Within HISS, La2TiNbGe2 (P-4m2) (+2% biaxial strain in the (001) plane, other dimensions held) is found to have a calculated energy gap of 0.00 eV.
YZrTi2P2 (I4mm) was studied in PBEsol+U+SOC, where its calculated energy gap equals 0.00 eV.
Within DFT-PBEsol, Pb4CdSTe4 (R-3m) (+1% uniaxial strain along [1-100]) is found to have a calculated energy gap of 0.41 eV.
Within HISS+SOC, SnPt2S2TeSe3 (Cm) is found to have a calculated energy gap of 0.90 eV.
Al5P4Sb (R3m) was studied in HISS, where its calculated energy gap equals 0.77 eV.
LiIn5 (P4/mmm) was studied in DFT-HSE06 (remark: doubtful: it relaxed to a cell whose proportions differ from the given one's by over 8%), where its calculated energy gap equals 0.00 eV.
Experiment gives ZnTe (phase not stated) a band gap of 2.26 eV (300 K, direct; zincblende and wurtzite not distinguished). ZnTe (Pnma) was studied in mTASK (remark: doubtful: the cell may not be fully relaxed), where its calculated energy gap equals 2.68 eV.
Within BEEF-vdW, Mg2Zn3S5 (R3m) is found to have a calculated energy gap of 2.36 eV.
SbScO3 (R3m) was studied in DFT-r2SCAN, where its calculated energy gap equals 3.93 eV.
Within r2SCAN+SOC, Ga3In2Bi5 (I-4m2) (+0.8% biaxial strain in the (100) plane) is found to have a calculated energy gap of 0.00 eV.
ZnIn2ZrN4 (I-4) (on the lattice of ZnSc2ZrN4) was studied in r2SCAN+D3(BJ), where its calculated energy gap equals 1.77 eV.
Within DFT-HSE06, Sc2PdAu (Fm-3m) is found to have a calculated energy gap of 0.00 eV.
In experiments on unstrained GeS2 (phase not stated), the band gap is 3.4 eV. GeS2 (Fdd2) (+3% shear strain between [001] and [010]) was studied in DFT-HSE06, where its calculated energy gap equals 3.65 eV.
Mg3Zn4S5Se2 (R3m) was studied in MS-PBEl, where its calculated energy gap equals 2.42 eV.
Within DFT-PBEsol, HfAu4Zn (P-1) is found to have a calculated energy gap of 0.00 eV.
Ga2AlB2P5 (R3m) (on the lattice of Ga2AlB2As5) was studied in r2SCAN+rVV10+SOC, where its calculated energy gap equals 0.88 eV.
Within GLLB-SC, K2Na2TiTe4 (C222) (-2% biaxial strain in the (100) plane) is found to have a calculated energy gap of 2.21 eV.
Within B3PW91, Sn5SSe2Te2 (R3m) (remark: doubtful: the cells may differ in a second way, such as a distortion that only some of them made, so their differences needn't come from the stated change) is found to have a calculated energy gap of 0.64 eV.
HfSnO4 (Cmmm) was studied in DFT (LDA), where its calculated energy gap equals 2.47 eV.
Within DFT-PBEsol, ScAl3C3 (P63/mmc) is found to have a calculated energy gap of 0.00 eV.
MgCdZn2TeSe3 (Cm) (+2.25% shear strain between [010] and [001]) was studied in DD-r2SCANH, where its calculated energy gap equals 2.62 eV.
SrMn2Sn2 (I4/mmm) was studied in DFT-PBEsol, where its calculated energy gap equals 0.00 eV.
Within DD-PBE0, BaSn2O3 (C2/c) (+1.5% shear strain between [001] and [010]) is found to have a calculated energy gap of 2.04 eV.
Within r2SCAN+D3(BJ), Zr2Cu2GeSiAs2 (P-4m2) is found to have a calculated energy gap of 0.00 eV.
When FeSi2 (β, Cmce) is measured, the band gap is 0.85 eV (direct, approximate). Within HISS, linzhiite (FeSi2) is found to have a calculated energy gap of 0.00 eV.
Within DFT-HSE06, Li2GeSTe2 (P3m1) is found to have a calculated energy gap of 0.00 eV.
FeCo2Pt (P4/mmm) was studied in HISS (remark: doubtful: it relaxed to a cell whose proportions differ from the given one's by over 8%), where its calculated energy gap equals 0.00 eV.
BaNiO3 (P63mc) (+3% uniaxial strain along [11-20]) was studied in DFT-HSE06, where its calculated energy gap equals 3.24 eV.
NaLiPbGeS4 (I-4) was studied in DFT-r2SCAN, where its calculated energy gap equals 2.58 eV.
BTe (Fmm2) was studied in DD-RSH-CAM, where its calculated energy gap equals 2.04 eV.
In experiments on NaYS2 (R-3m), the band gap is 4.01 eV (doped, band edge in photoluminescence excitation). NaYS2 (I41/amd) was studied in DFT-r2SCAN, where its calculated energy gap equals 2.51 eV.
Sb4Se3 (R-3m) (-2% uniaxial strain along [1-100]) was studied in HSE06+D3(BJ), where its calculated energy gap equals 0.00 eV.